First-principles data

[r²SCAN] N₄Ti₃Y [P6₃/mmc]: volume = 11 Å³ per atom
[GGA-PBEsol] ScInSi2O7 [Imma], -3% biaxial strain in the (001) plane: volume = 9 Å³ per atom
[MACE-MPA-0 (machine-learned potential)] Ti2Cu3 [P4/nmm], +2.4% biaxial strain in the (001) plane: volume = 14 Å³ per atom; vs lab value: unstrained Ti2Cu3 (P4/nmm): volume 13.67 Å³/atom (diffraction)
[GGA-PBEsol] Ge₂HgPd₈ [C2/m]: volume = 15 Å³ per atom
[r2SCAN+rVV10] MoZr2Se3Te3 [P3m1]: volume = 26 Å³ per atom
[r²SCAN] ordered W₁.₅Mo₀.₅Si [Fmm2], +1% axial strain in the [100] direction: volume = 15 Å³ per atom
[HSE] AuGaSc [P6̄2m]: volume = 18 Å³ per atom
[GGA-PBEsol] AuCr₂Ni [P4/mmm]: volume = 13 Å³ per atom
[r²SCAN] LuFeC2 [P4/nmm]: volume = 11 Å³ per atom
[GGA-PBEsol] Fe₃O₉ScSr₂ [P3̄m1]: volume = 11 Å³ per atom
[r²SCAN] BeHgN₄Si₂ [C222]: volume = 15 Å³ per atom
[r²SCAN] CoMgO₆Zn₂ [R3], under an applied pressure of 5 GPa: volume = 9 Å³ per atom